Computed values

crystal & space group & case & experimental value & functional & remark & result \\
\hline
FePtPdNi & Pmmm & +2% uniaxial strain along [001], other dimensions held & - & GGA-PBE & - & mean distance to the closest neighbouring atom 2.663 Å; shortest Pd–neighbor distance in the first coordination shell 2.663 Å; longest Pd bond length in the first coordination shell 2.754 Å \\
CdTeMoO$_{6}$ & P-42$_{1}$m & - & volume = 14.05 Å³/atom (diffraction) & rev-vdW-DF2 & - & V/N 14 Å3/atom \\
ordered MgS0.25Se0.25Te0.5 & Imm2, no. 44 & - & - & GGA-PBE & - & conduction-band effective mass 0.27 m₀ \\
cadmium mercury zinc sulfide (CdHgZn$_{2}$S$_{4}$) & P3m1 & +3% biaxial strain in the (0001) plane & - & GGA-PBEsol & - & hole effective mass m$_{h}$* harmonically averaged over directions 0.344 m₀; energy relative to the unstrained structure 12.44 meV atom⁻¹; average in-plane stress (tensile positive) 3.056 GPa \\
chromium tungsten molybdenum nitride (Cr$_{2}$WMoN$_{4}$) & P3m1 & -1.2% biaxial strain in the (0001) plane & - & GGA-PBEsol & doubtful & strain component in the direction normal to (0001) 0.664 % \\
Nb3Mo3CuAl & R3 & +1.2% shear strain between [11-20] and [0001] & - & GGA-PBE & - & N(E) within ~0.2 eV of E$_{F}$ 1.016 states/eV per atom; energy relative to the unstrained structure 0.701 meV atom⁻¹; σ$_{shear}$ 1.178 GPa \\
Co$_{2}$NiCu intermetallic & I4/mmm & - & - & EAM (force field) & - & polycrystalline shear modulus in the Voigt-Reuss-Hill approximation 68.70 GPa; polycrystalline Young's modulus (Hill) 181.4 GPa; C11 217.8 GPa; C12 146.0 GPa; C13 143.4 GPa; C33 214.1 GPa \\
magnesium zinc oxide (MgZnO$_{2}$) & C2/m & - & - & GGA-PBEsol & - & V/N 10 Å3/atom \\
Hg$_{3}$Cd$_{4}$SeTe$_{6}$ & Cm & - & - & GGA-PBEsol & - & mass per unit volume 6.716 g/cc; mean distance to the closest neighbouring atom 2.768 Å; unit cell dimension a 15.12 Å; lattice constant b 4.564 Å; length of lattice vector c 13.65 Å; ∠(a, c) of the conventional cell 95.66 deg \\
tantalum niobium vanadium oxide (TaNbV$_{2}$O$_{10}$) & Pm & - & - & MACE-MPA-0 (machine-learned potential) & - & V/N 14 Å3/atom \\
Ru6Ge2Si & P-6 & - & - & GGA-PBE & - & V/N 14 Å3/atom \\
wurtzite-derived zinc silicon nitride & - & at 10 GPa & - & HSE06@PBE & - & calculated bandgap 5.3 eV \\